Q: What does PET-OMAD-S (machine-learned potential) give for SiSe2 in I-42d?
A: The volume is 25.4 Å³/atom.
In the lab, SiSe2 (Ibam) shows a volume of 28.25 Å³/atom (diffraction).

Task: estimate the PET-OMAD-S (machine-learned potential) result for In2BAlAs4 in R3m.
Answer: volume 23.1 Å³/atom

Q: What does HSE12s give for HfZrCo2Zn in Imm2 (ε_[010] = +1.5%, uniaxial)?
A: The volume is 15.4 Å³/atom.

Task: estimate the r2SCAN meta-GGA result for CdF2 in P42/mnm.
Answer: volume 15.3 Å³/atom
As measured, CdF2 (Fm-3m) has a volume of 13.03 Å³/atom (diffraction).

Q: What does DFT-LDA give for ordered In0.5Al0.5Sb in R3m (ε_biax = -1.5% in the (0001) plane)?
A: The volume is 30.6 Å³/atom.

Task: estimate the WC result for RhPdCuAl in F-43m (at 6 GPa).
Answer: volume 12.9 Å³/atom

Task: estimate the DFT-LDA result for ScAg4Al in F-43m.
Answer: volume 17.5 Å³/atom

Q: What does HISS give for ordered Ga0.75Al0.25Sb0.25P0.75 in Pm?
A: The volume is 22.0 Å³/atom.

Q: What does r2SCAN+rVV10 give for MoPt3 in P63/mmc?
A: The volume is 15.1 Å³/atom.

Q: What does r2SCAN+D3(BJ)-ATM give for V5Ge in Cmmm?
A: The volume is 13.2 Å³/atom.

Q: What does DFT (PBEsol) give for HfZr5Ga3O3 in Cm?
A: The volume is 15.5 Å³/atom.

Task: estimate the r2SCAN meta-GGA result for Mo in Fddd.
Answer: volume 16.0 Å³/atom
In experiments on Mo (Im-3m), the volume is 15.58 Å³/atom (diffraction).

Q: What does r2SCAN+rVV10 give for ordered AlSe0.5S0.5 in R3m?
A: The volume is 23.3 Å³/atom.

Task: estimate the HSE06 hybrid DFT result for ordered HgSn0.5Ge0.5As2 in I-42m.
Answer: volume 26.9 Å³/atom

Q: What does r2SCAN meta-GGA give for VW in Cmmm?
A: The volume is 14.6 Å³/atom.

Q: What does DFT-LDA give for Ga2AlP2As in P-3m1?
A: The volume is 16.8 Å³/atom.